Computed values

| Formula | Symmetry | Case | Theory | Remark | Result | experiment |
|---|---|---|---|---|---|---|
| monoclinic NaLiAl$_2$O$_4$ | #12 | +2.4% [001]/[010] shear strain | GGA-PBE | - | calculated smallest direct gap 5.630 eV | - |
| GaIn2BN4 | Pm | - | GW (G0W0 from PBE) | - | calculated band gap 1.0 eV | - |
| Ta2MoVC4 | C2/m | -1% biaxial strain in the (001) plane | GGA-PBE | - | mean atomic volume 10 Å³/atom | - |
| orthorhombic NbMnB$_2$ | #38 | - | GGA-PBEsol | - | density of electronic states g(E) within roughly 0.2 eV on either side of the Fermi level 0.598 states/eV per atom; average v$_F$ 2.982 10⁵ m/s; spin polarization near the Fermi level 36.90 %; largest atomic spin magnetic moment 1.629 Bohr magnetons | - |
| WSeTe | - | sheet, -2% biaxial strain in its plane | GGA-PBE | - | calculated smallest direct gap 1.607 eV | - |
| rhombohedral MgHgSeTe | #160 | - | MACE-MPA-0 (machine-learned potential) | - | bulk modulus K 37 GPa | - |
| rhombohedral SnGe$_3$C$_4$ | #166 | - | GGA-PBE | - | ΔE relative to the Pm configuration 22.80 meV/atom | - |
| hexagonal ZrN | #194 | - | GGA-PBE | - | lowest zone-center optical phonon frequency (negative if imaginary) 172.7 cm-1 | - |
| HFeSe2 | Cmcm | - | r²SCAN | - | magnetic moment 0.3 μB per atom | - |
| orthorhombic Cu$_6$InBi | #25 | (001)-plane biaxial strain: +3% | PET-MAD-S 1.6 (machine-learned potential) | - | strain energy 8.403 meV/atom; mean biaxial stress (tension positive) 2.953 GPa | - |
| NbWS$_2$Se$_2$ | - | ultrathin sheet, +4.5% equibiaxial in-plane strain | GFN1-xTB (tight binding) | - | density of electronic states g(E) within roughly 0.2 eV on either side of the Fermi level 0.945 states/eV per atom; strain energy 34.30 meV/atom; average in-plane stress σ$_{2D}$ (+ tensile, − compressive) 3.412 N/m | - |
| hexagonal Ti$_6$AlSiC$_4$ | #187 | - | GGA-PBE | - | density of electronic states g(E) within roughly 0.4 eV on either side of the Fermi level 0.309 states/eV per atom | - |
| trigonal CuInO$_2$ | #156 | (0001)-plane biaxial strain: -0.75% | GGA-PBE | - | mean atomic volume 14 Å³/atom | unstrained CuInO2 (R-3m): volume 13.60 Å³/atom (diffraction) |
| orthorhombic MgZnSeTe | #25 | - | PBEsol+U | without LO-TO splitting | highest phonon wavenumber at q = 0 (without LO–TO splitting) 285 cm-1 | - |
| monoclinic Ir$_2$PtNiSi$_4$ | #6 | (001)-plane biaxial strain: -1% | GGA-PBEsol | - | longest Si–X distance (X = first-shell neighbor) 2.767 angstrom; relative change in the (001) interplanar spacing 0.915 % | - |
| monoclinic Zr$_2$Ti$_3$N$_5$ | #12 | (001)-plane biaxial strain: +0.75% | GGA-PBE | - | density of electronic states g(E) within roughly 0.2 eV on either side of the Fermi level 0.429 states/eV per atom; strain energy 1.828 meV/atom; mean biaxial stress (tension positive) 3.776 GPa | - |
| Cd3ZnSSe3 | R3m | - | rev-vdW-DF2 | - | mean atomic volume 27 Å³/atom | - |
| monoclinic CuIn$_2$Al$_3$O$_8$ | #8 | - | DFT-LDA | doubtful: it includes the strain energy of another functional's geometry | formation energy from the elements -2.5 eV atom⁻¹ | - |
| tetragonal potassium hexafluorobismuthate | No. 132 | at 4 GPa | WC | - | mean atomic volume 16 Å³/atom | KBiF6 (P-4c2) at ambient pressure: volume 17.33 Å³/atom (diffraction) |
| Sr2ScReO6 | Fm-3m | +0.75% biaxial strain in the (001) plane | GGA-PBEsol | - | crystallographic density D$_x$ 6.513 g cm⁻³; mean NN distance 2.125 angstrom; distance from oxygen to the closest atom in its first coordination shell 1.927 angstrom; longest O–X distance (X = first-shell neighbor) 2.072 angstrom; relative change in the (001) interplanar spacing -0.364 % | - |
| trigonal Ga$_7$AlN$_8$ | #156 | (0001)-plane biaxial strain: -2% | MACE-MPA-0 (machine-learned potential) | - | mean atomic volume 11 Å³/atom | - |
| WZ InAs | - | - | GGA-PBE | - | bulk modulus K 50 GPa | InAs (4-coordinated, F-43m): bulk modulus 59.2 GPa |
| cubic NbN | #225 | - | GGA-PBE | without LO-TO splitting | highest phonon wavenumber at q = 0 (without LO–TO splitting) 378 cm-1 | - |
| monoclinic W$_2$MoReS$_8$ | #8 | (100)-plane biaxial strain: +1% | PBE+D3(BJ) | - | calculated band gap 0.0 eV | - |